Simulation summary

formula & symmetry & system & method & remark & result & lab value \\
\hline
marcasite-type RuSb2 & Pnnm & +1.5% biaxial strain in the (100) plane & DFT-HSE06 & - & theoretical E$_g$^dir 1.234 eV & unstrained RuSb2 (orthorhombic marcasite-type, Pnnm): smallest direct gap 0.79 eV (single crystal, along c, infrared reflectivity) \\
Zr$_2$La$_2$O$_7$ pyrochlore & - & - & DFT-PBEsol & - & atomic volume 14 Å³/atom & volume 14.35 Å³/atom (diffraction) \\
BiSb$_3$Te$_6$ & - & freestanding sheet, strained +3% along both in-plane axes & DFT-PBEsol & - & energy difference ΔE with respect to the unstrained lattice 12.30 meV atom⁻¹; average in-plane stress σ$_{2D}$ (+ tensile, − compressive) 2.005 N/m & - \\
GaInAsP & Pmm2 & - & r2SCAN+rVV10 & doubtful: it includes the strain energy of another functional's geometry & ΔE$_f$ -0.4 eV/atom & - \\
otavite (CdCO3) & R-3c & - & GW (G0W0 from PBE) & - & theoretical band gap 4.6 eV & - \\
cubic ZnS & - & -2.4% uniaxial deformation along [110] & Stillinger-Weber (force field) & - & energy difference ΔE with respect to the unstrained lattice 2.849 meV atom⁻¹; stress along the uniaxial loading direction (positive for tension) -2.209 GPa & - \\
Zn$_2$MgO$_3$ & Cm & -1% isotropic strain within the (010) plane & DFT-PBE & - & electron effective mass m* 0.22 m₀ & - \\
Al$_3$NiRu & I4mm & at 7.5 GPa & rSCAN & - & DOS near E$_F$ (about ±0.2 eV) 0.296 states/eV per atom & - \\